formula  symmetry  case  experiment  functional  calculated VBM–CBM gap [eV]
LaAg2Pt3  Cmmm  -  -  PBEsol  0.0
Hf2PtS6  P-3m1  -  -  HSE06+D3  1.6
In2Ga2As3Sb  Amm2  on the lattice of In2Ga2P3Sb  -  PBEsol  0.0
barium metatitanate (BaTiO3)  Amm2  +3% shear strain between [010] and [001]  unstrained BaTiO3 (P4mm): band gap = 3.55 eV (polycrystal, optical band gap)  RS-DDH  3.8
aluminium monotelluride (AlTe)  C2/m  -  -  LDA  1.4
GaSeI  C2/m  on the lattice of AlSeI  -  HSE06+D3  2.1
Ba2Ca8ZnCd  I4/mmm  -  -  optB88-vdW  0.0
Ta2Nb3C2N3  P-6m2  on the lattice of Ta2Mo3C2N3  -  HSE06  0.0
Pd2Tl3  P-3m1  -0.8% biaxial strain in the (10-10) plane  -  r2SCAN+SOC  0.0
YGaAlAs3  C2221  -  -  B3PW91  2.1
InZnF3  Pm-3m  -  -  HSE06  3.6
ZrIrP  F-43m  -  -  DD-RSH-CAM  1.4